Formula  Space group  Case  Functional  Remark  Result  measured
CoAl3  P63/mmc  +0.75% uniaxial strain along [0001]  r²SCAN  -  lattice constant a 4.112 Å; lattice constant c 7.557 Å; density 4.197 g/cm³; mean distance to the nearest neighbour 2.425 Å; shortest distance from Al to its first shell of neighbours 2.374 Å; longest distance from Al to its first shell of neighbours 2.708 Å  -
YCrPt₆  P4/mmm  -  GGA-PBEsol  -  lattice constant a 3.960 Å; lattice constant c 7.962 Å; density 17.44 g/cm³; mean distance to the nearest neighbour 2.740 Å  -
MgHg₅Te₆  P3m1  -  r²SCAN  -  lattice constant a 4.635 Å; lattice constant c 22.79 Å; density 7.022 g/cm³; mean distance to the nearest neighbour 2.837 Å; shortest distance from Mg to its first shell of neighbours 2.808 Å; longest distance from Mg to its first shell of neighbours 2.815 Å  -
Zn₂STe  R3m  -  r²SCAN  -  lattice constant a 4.073 Å; lattice constant c 39.96 Å; density 5.040 g/cm³; mean distance to the nearest neighbour 2.435 Å  -
BaCu₂P₂  P4/nmm  biaxially strained by +1.5% in the (001) plane  r²SCAN  -  lattice constant a 4.364 Å; lattice constant c 9.740 Å; density 5.844 g/cm³; mean distance to the nearest neighbour 2.620 Å; shortest distance from Cu to its first shell of neighbours 2.425 Å; longest distance from Cu to its first shell of neighbours 2.597 Å  -
Ag₂In₂STe₃  C2  P = 1.5 GPa  HSE  -  lattice constant a 13.69 Å; lattice constant b 6.352 Å; lattice constant c 6.264 Å; density 5.841 g/cm³; mean distance to the nearest neighbour 2.610 Å; shortest distance from Ag to its first shell of neighbours 2.533 Å  -
Ni₅In  Cmmm  spin-polarized, FM  GGA-PBEsol  -  lattice constant a 3.638 Å; lattice constant b 10.72 Å; lattice constant c 3.615 Å; density 9.615 g/cm³; mean distance to the nearest neighbour 2.466 Å  -
orthorhombic PdSi  -  -  r²SCAN  -  lattice constant a 5.575 Å; lattice constant b 3.464 Å; lattice constant c 6.128 Å; density 7.548 g/cm³; mean distance to the nearest neighbour 2.437 Å; shortest distance from Pd to its first shell of neighbours 2.437 Å  a = 5.65, b = 3.4, c = 6.15 Å (powder, X-ray diffraction, on the paper's own axes), density = 7.693 g/cm³ (MnP type, X-ray density)
Hf₃ZrRu₄  Pmmm  -  r²SCAN  -  lattice constant a 3.235 Å; lattice constant b 4.578 Å; lattice constant c 9.157 Å; density 12.62 g/cm³; mean distance to the nearest neighbour 2.796 Å  -
CrPt₉Ag₂  P4/mmm  spin polarisation off  GGA-PBEsol  -  lattice constant a 3.898 Å; lattice constant c 11.76 Å; density 18.81 g/cm³; mean distance to the nearest neighbour 2.718 Å  -
CdSnZn₂O₄  P2/m  -  r²SCAN  -  lattice constant a 5.523 Å; lattice constant b 3.238 Å; lattice constant c 5.728 Å; density 7.276 g/cm³; mean distance to the nearest neighbour 2.188 Å; β of the conventional cell 108.4 °  -
Ba₂CaAu  Pmmn  -  r²SCAN  doubtful  lattice constant a 4.256 Å  -
Co₂NiGa₃  P4/mmm  biaxially strained by -1.5% in the (001) plane  r²SCAN  -  lattice constant a 2.736 Å; lattice constant c 9.309 Å; density 9.194 g/cm³; mean distance to the nearest neighbour 2.472 Å; shortest distance from Ga to its first shell of neighbours 2.463 Å; longest distance from Ga to its first shell of neighbours 3.203 Å  -
Ba₃Sn₅  Cmcm  biaxially strained by +2% in the (001) plane  r²SCAN  -  lattice constant a 11.33 Å; lattice constant b 9.310 Å; lattice constant c 11.11 Å; density 5.697 g/cm³; mean distance to the nearest neighbour 3.226 Å; shortest distance from Ba to its first shell of neighbours 3.488 Å  Ba3Sn5 (Cmcm): a = 10.995, b = 8.987, c = 11.176 Å (diffraction, on the paper's own axes)
Eu2SiN2O2  P-3m1  at 2 GPa  GGA-PBEsol  -  lattice constant a 3.734 Å; lattice constant c 8.892 Å; density 6.062 g/cm³; mean distance to the nearest neighbour 1.977 Å; shortest distance from Eu to its first shell of neighbours 2.255 Å; longest distance from Eu to its first shell of neighbours 2.541 Å  -
Mo3Sb  Pm-3n  -  r²SCAN  -  lattice constant a 5.095 Å; density 10.29 g/cm³; mean distance to the nearest neighbour 2.623 Å; shortest distance from Sb to its first shell of neighbours 2.848 Å; longest distance from Sb to its first shell of neighbours 2.848 Å  -